First-principles data

At the DFT-r2SCAN level, MgAgCl₃ (R-3) (+3% isotropic strain within the (0001) plane) (remark: doubtful: the cell's symmetry or starting geometry may have kept it from a lower structure) shows a calculated E_gap of 3.74 eV.
According to DFT-PBEsol, Ti8Mo2NiPt (I4/mmm) has a lowest optical-branch frequency at the BZ center (negative for an imaginary mode) of 49.10 cm⁻¹.
At the DFT-HSE06 level, Al₂SiO₅ (Cmcm) (lattice fixed to that of Al₂TiO₅) shows a calculated E_gap of 6.41 eV. In experiments on unstrained Al2SiO5 (Pnma), the band gap is 9.1 eV (single crystal, XPS valence edge plus core-level electron energy loss onset).
According to DFT-HSE06, C15 NbCo₂ (Fd-3m) ((001) plane strained biaxially by +3%, remaining dimensions unchanged) has a lowest optical-branch frequency at the BZ center (negative for an imaginary mode) of -86.40 cm⁻¹.